Simulation summary

Pb$_{2}$In$_{2}$S$_{3}$Po$_{2}$ (P$\bar{3}$m1, trigonal), biaxially strained by +0.8% in the (0001) plane / rVV10 / calculated bandgap: 0.00 eV
Ga4B3As7 (R3m) / evGW0@r²SCAN / calculated bandgap: 1.06 eV
C$_{10}$H$_{6}$O$_{2}$ (P$\bar{1}$, triclinic) / HSE06+D3 / calculated bandgap: 3.83 eV
PuIn$_{3}$ (P4/mmm, tetragonal), biaxially strained by +2.4% in the (001) plane, cell otherwise fixed / PBEsol (remark: not the ground state) / calculated bandgap: 0.00 eV
Co$_{2}$PtPd (Pmmm, orthorhombic) / SOGGA / calculated bandgap: 0.00 eV
Mg$_{3}$Y$_{4}$Ag (P4/mmm, tetragonal), biaxially strained by -1.5% in the (110) plane, cell otherwise fixed / HSE06 / calculated bandgap: 0.00 eV
bismuth(III) phosphate (Cmcm, orthorhombic) / HSE06 / calculated bandgap: 3.46 eV; vs observed: BiPO4 (P21/c): band gap 3.87 eV (powder, diffuse reflectance)
Ta4V6SnSi (P-3m1) / r2SCAN / calculated bandgap: 0.00 eV